Simulation summary

We ran r2SCAN meta-GGA on MgB4 in Pnma (+2.4% biaxial strain in the (100) plane) and found that its conduction-band effective mass is 0.44 m0.
When As3GaIn3P in #8 (-1% (001) biaxial strain) is calculated with GW (G0W0 from r2SCAN), the computed bandgap is 0.7 eV.
When CuFe3O in #221 is calculated with r2SCAN meta-GGA, the stiffness matrix element C44 is 43.97 GPa, the maximum local spin moment is 2.608 Bohr magnetons, the Hill-averaged Poisson ratio is 0.289, the polycrystalline P-wave velocity is 5.128 km/s, the transverse sound velocity v_t of the polycrystalline aggregate is 2.793 km/s and the Debye temperature Θ_D from the average sound velocity is 415.9 K.
We ran r2SCAN+D3(BJ) on C8H4N2 in P21/c and found that its volume per atom is 11 A^3/atom. Experimentally, C8H4N2 (P21/c) has a volume of 11.77 Å³/atom (293 K, diffraction).
When PPt5Ti in #123 is calculated with DFT-LDA, the D(E) averaged from about 0.2 eV below to about 0.2 eV above E_F is 0.623 states/eV per atom.
When Cs2Au2HfSe4 in C222 is calculated with LMBJ, the conduction-band effective mass is 0.34 m0.
We ran HSE06+D3 on Hf4S9SeSn in #156 and found that its conduction-band effective mass is 0.55 m0.
When C5Si4Zr in #156 is calculated with DFT (PBEsol) (remark: without LO-TO splitting), the maximum zone-center phonon frequency (no LO-TO splitting) is 882 cm^-1.
When ScOF in R-3m is calculated with SevenNet-0 (machine-learned potential), the stiffness matrix element C44 is 95.33 GPa, the Hill-averaged Poisson ratio is 0.304, the polycrystalline P-wave velocity is 7.242 km/s, the transverse sound velocity v_t of the polycrystalline aggregate is 3.845 km/s and the Debye temperature Θ_D from the average sound velocity is 572.0 K.
When Ta7Pd6 in R-3m (on the lattice of Ta7Ni6) is calculated with r2SCAN meta-GGA, the D(E) averaged from about 0.4 eV below to about 0.4 eV above E_F is 0.724 states/eV per atom, the VRH shear modulus G is 153.7 GPa, the E_Hill is 410.7 GPa, the stiffness matrix element C11 is 692.7 GPa, the stiffness matrix element C12 is 299.1 GPa and the stiffness matrix element C13 is 285.1 GPa.
When rock-salt aluminum monophosphide is calculated with rSCAN, the computed bandgap is 0.0 eV. Measurements on AlP (F-43m) find a band gap of 2.43 eV.
When Al2Fe5Ga in #123 is calculated with SevenNet-0 (machine-learned potential), the formation enthalpy is -0.2 eV/atom.